At the PBE level, ordered AlP0.5As0.5 [R3m, No. 160] (under 1.5 GPa) shows a total (electronic + ionic) dielectric constant of 10.8.
At the PBEsol level, AlO6ScY2 [P-6m2, No. 187] (under 3 GPa) shows a total (electronic + ionic) dielectric constant of 17.9.
According to PBE, ordered Mg0.5Zn0.5O [P3m1, No. 156] (biaxially strained by +1% in the (0001) plane) has a total (electronic + ionic) dielectric constant of 8.1.
According to PBEsol, LiO3Ta [Cmcm, No. 63] has a total (electronic + ionic) dielectric constant of 8.4. In experiments on LiO3Ta (R3c), the static permittivity is 46 (real part, pyroelectric detector material).
At the PBE level, N4Si3 [I-43d, No. 220] (with the lattice vectors of Ge3N4) shows a total (electronic + ionic) dielectric constant of 11.0. In experiments on unstrained N4Si3 (amorphous), the static permittivity is 7.5 (298 K).
According to r2SCAN, Cd2GeO6Si [R3, No. 146] has a total (electronic + ionic) dielectric constant of 12.1.
At the PBEsol level, perovskite F3KMg ((001) biaxial strain, ε_∥ = +3%, ε_⊥ = 0) shows a total (electronic + ionic) dielectric constant of 8.6. Measurements on unstrained F3KMg (Pm-3m) find a static permittivity of 5.39 (single crystal, infrared reflectivity at room temperature).
At the PBE level, BeS2Zn [P3m1, No. 156] shows a total (electronic + ionic) dielectric constant of 8.3.
According to PBEsol, AlGaO3 [R32, No. 155] has a total (electronic + ionic) dielectric constant of 12.7.
At the PBE level, ordered Ga0.2Al0.8P [I-4m2, No. 119] (biaxially strained by +1% in the (001) plane) shows a total (electronic + ionic) dielectric constant of 11.0.
At the PBEsol level, Al2GaN4Sc [P-42m, No. 111] shows a total (electronic + ionic) dielectric constant of 10.4.
At the PBE level, 4H-SiC [P63mc] shows a total (electronic + ionic) dielectric constant of 10.5. Measurements on it find a static permittivity of 9.7 (4H, 300 K).